Calculated properties

formula  space group  case  lab value  theory  calculated E_gap [eV]
Fe2P  P-62m  -  band gap 0 eV (metallic, no gap)  r²SCAN  0.0
tetragonal VInO3  P4mm  -  -  r2SCAN+U  0.0
monoclinic MoMnLiO4F  Cc  -  -  HSE06  3.3
Li2Nb3O3  P2/m  -  -  r²SCAN  0.0
triclinic InFeBiTe4  P-1  -  -  r2SCAN+rVV10  0.0
monoclinic ZrNi3O5  P21/c  -  -  r2SCAN+U  3.2
hexagonal ZrCr2MgTe5  P63mc  -  -  r2SCAN+rVV10  0.0
tetragonal AlGdO2  P4/mmm  -  -  r²SCAN  0.0
tetragonal Pt8CrO32S7  P-4  start: HSE06  -  GW (G₀W₀@HSE06)  2.5
NbV5AuSn  Pmm2  -  -  r²SCAN  0.0
Rb6As2TeSe3S4  P21/m  -  -  HSE06  2.6
monoclinic GaMn3Cs3AsF9  P2  -  -  HSE06  3.2
monoclinic Zn2Ba3O5  C2  -  -  r²SCAN  2.5
Co2ClF3  P42/m  -  -  r2SCAN+U+rVV10  3.1
tetragonal CuPdMg  P4mm  -  -  r²SCAN  0.0
SrRu2Te5  Pca21  -  -  r²SCAN  0.6
monoclinic NbNi2Si  P21  -  -  r²SCAN  0.0
Hf5Nb3  Im-3m  -  -  r²SCAN  0.0
hexagonal OsRe3N  P-6m2  -  -  r²SCAN  0.0
V3ZnN  Pm-3m  no spin  -  r²SCAN  0.0
orthorhombic InScBa3N4  Pnna  -  -  r²SCAN  1.6
tetragonal Be6SiC4  P-4m2  -  -  HSE06  1.4
InTi3N5  Cm  -  -  r²SCAN  1.9
NbVO5  P4/n  -  -  DD-r2SCANH with spin-orbit coupling  3.8
triclinic AlGa4BeCu6Sc6Li5  P1  -  -  r²SCAN  0.0
rhombohedral TiGeO3  R-3  -  -  HSE06  1.9
BaZnSnSe4  Fdd2  -  BaZnSnSe4 (orthorhombic): band gap 1.88 eV  r²SCAN  2.1
orthorhombic Fe2Ba2O5  Ama2  -  -  HSE06  3.0
Li3N  P6/mmm  -  band gap 2.2 eV (300 K)  HSE06  2.0
orthorhombic Hf2N2S  Immm  -  -  evGW0  3.5
Bi2MnSnS6  P21/c  -  -  r2SCAN+rVV10  0.8
orthorhombic BiCs  P212121  -  -  HSE06  0.8